Computed values

orthorhombic AgLuPbS₃ in Cmcm by rev-vdW-DF2 → volume per atom 22.0 A^3/atom
Th2Au2Sn in Cmmm by r2SCAN → volume per atom 24.9 A^3/atom
hexagonal IrP (iridium monophosphide) in P6₃/mmc, spin-restricted by PBE → volume per atom 15.0 A^3/atom
orthorhombic IrNiY₂ in Pmc2₁, spin-restricted by r2SCAN → volume per atom 20.9 A^3/atom
KZnAl2As3 in P42/mmc by r²SCAN+rVV10 → volume per atom 24.5 A^3/atom
K3SeS2 in Immm by r²SCAN+rVV10 → volume per atom 33.2 A^3/atom
monoclinic Fe₃O₆V in C2 by r²SCAN+U → volume per atom 10.9 A^3/atom
V2BAs in R-3m by PBE → volume per atom 12.6 A^3/atom
Sr2CaSnSe4 in Cmmm by r2SCAN → volume per atom 29.1 A^3/atom
pyrite-type zinc difluoride by r2SCAN → volume per atom 10.5 A^3/atom; vs experiment: ZnF2 (P42/mnm): volume 11.56 Å³/atom (diffraction)
monoclinic CrI₄Li₂ in C2/m by r²SCAN+rVV10 → volume per atom 29.5 A^3/atom
orthorhombic F₃NbNi₂O₃ in Pmn2₁ by r²SCAN+U → volume per atom 11.4 A^3/atom
Cs2LiFeO4 in I-4m2 by r2SCAN → volume per atom 17.9 A^3/atom
orthorhombic Al₃NiY in Pnma by r2SCAN → volume per atom 17.3 A^3/atom
hexagonal AsMnNi in P6̄2m by r2SCAN → volume per atom 13.7 A^3/atom
tetragonal Ba₃CuKO₄ in I4mm by PBE → volume per atom 21.0 A^3/atom